First-principles data

[r2SCAN] rhombohedral barium metatitanate (R3m, no. 160): theoretical minimum direct band gap = 3.243 eV; vs expt.: BaTiO3 (tetragonal, P4mm): smallest direct gap = 3.13 eV (single crystal, 298 K, from k^2 extrapolation, optical absorption edge)
[HSE06@PBE] Li2HfO3 (C2/m), +1% biaxial strain in the (001) plane: theoretical minimum direct band gap = 6.554 eV
[r2SCAN+rVV10] Tl2Al2SSe3 (P3m1): theoretical minimum direct band gap = 1.085 eV
[PBE] O5TaV (I4mm, no. 107), under 5 GPa: theoretical minimum direct band gap = 0.207 eV
[PBEsol] CdGa4MgO8 (F-43m, no. 216), ε_biax = +1% in the (001) plane: theoretical minimum direct band gap = 1.985 eV
[rev-vdW-DF2] gallium monosulfide (R-3m, no. 166), uniaxial strain ε = -1% along [1-100]: theoretical minimum direct band gap = 1.411 eV; vs expt.: GaS (3-layer polytype, R-3m): band gap = 2.55 eV (film, room-temperature photoluminescence)
[HSE06@PBE] BaSrSb4O12 (P2/m): theoretical minimum direct band gap = 4.488 eV
[WC] cotunnite-type strontium dihydride, ε_biax = -3.6% in the (001) plane: theoretical minimum direct band gap = 3.620 eV
[GW (G0W0 from PBEsol)] YGaN2 (P3m1): theoretical minimum direct band gap = 1.671 eV
[HSE06@PBE] Mo3Te8W (P-6m2, no. 187): theoretical minimum direct band gap = 1.363 eV
[GW (G0W0 from PBEsol)] wurtzite beryllium monosulfide: theoretical minimum direct band gap = 6.575 eV
[PBE] Al2AsP (P3m1, no. 156), uniaxial strain ε = +3% along [0001]: theoretical minimum direct band gap = 2.127 eV
[PBE+SOC] GeSi4 (R-3m, no. 166): theoretical minimum direct band gap = 1.243 eV
[GW (G0W0 from PBE)] zinc-blende AlP (F-43m), +3% biaxial strain in the (111) plane: theoretical minimum direct band gap = 3.398 eV; vs expt.: unstrained AlP (F-43m): smallest direct gap = 3.56 eV (300 K)
[revTPSS] CdZnSeS (I212121): theoretical minimum direct band gap = 1.200 eV; vs expt.: Cd0.5Zn0.5S0.5Se0.5 (wurtzite, P63mc): band gap = 2.45 eV (film, 300 K, optical transmission)
[GLLB-SC] calcite-type gallium orthoborate: theoretical minimum direct band gap = 6.746 eV
[PBE] stannic selenide (I-42d, no. 122), at the lattice parameters of SnS2: theoretical minimum direct band gap = 1.173 eV; vs expt.: unstrained SnSe2 (P-3m1): smallest direct gap = 1.62 eV (optical measurement)
[PBE0@PBE] Li2NbO6Ta (C2, no. 5): theoretical minimum direct band gap = 6.527 eV
[revTPSS] Lu3NbO7 (Cmcm, no. 63): theoretical minimum direct band gap = 2.931 eV; vs expt.: Lu3NbO7 (alloy, Fm-3m): band gap = 3.8 eV (absorption edge in optical transmission)
[GW (G0W0 from PBE)] half-Heusler AsCoZr: theoretical minimum direct band gap = 2.166 eV
[PBE0] BrCu4N (P-43m, no. 215): theoretical minimum direct band gap = 2.820 eV
[PBE0@PBE] Be4O7Te (F-43m, no. 216), under 6 GPa: theoretical minimum direct band gap = 4.267 eV
[GW (G0W0 from PBE)] lanthanum copper oxysulfide (P4/nmm, no. 129): theoretical minimum direct band gap = 2.789 eV; vs expt.: band gap = 3.1 eV (298 K)
[PBE] GaAl3N4 (P-43m): theoretical minimum direct band gap = 3.433 eV; vs expt.: GaAl3N4 (alloy, P63mc): band gap = 5.2 eV (film, doped, 295 K, photoluminescence)
[HSE06@PBE] pyrite-type AlHO2, Pa-3 starting geometry: theoretical minimum direct band gap = 7.330 eV
[B3LYP] Cu2GaAlO4 (P-3m1): theoretical minimum direct band gap = 4.357 eV
[PBE+D3(BJ)] MgO4Sn3 (Amm2, no. 38), +1.6% biaxial strain in (001), no Poisson relaxation: theoretical minimum direct band gap = 1.987 eV
[HSE06@PBE] Ba4GaO8Ta (C2/m, no. 12): theoretical minimum direct band gap = 5.007 eV
[PBE0@PBE] Al6AsP5 (P-4m2, no. 115), under 4 GPa: theoretical minimum direct band gap = 2.761 eV
[GW (G0W0 from PBE)] cinnabar-type mercury(II) telluride, under 0.5 GPa: theoretical minimum direct band gap = 1.169 eV; vs expt.: HgTe (F-43m) at ambient pressure: band gap = 0.0 eV (300 K)
[HSE06@PBE] Al2GaInN4 (I-4, no. 82), under 2.5 GPa: theoretical minimum direct band gap = 3.387 eV
[HSEsol] O6PbSnTi2 (P4mm, no. 99), ε_biax = +1.5% in the (110) plane: theoretical minimum direct band gap = 2.899 eV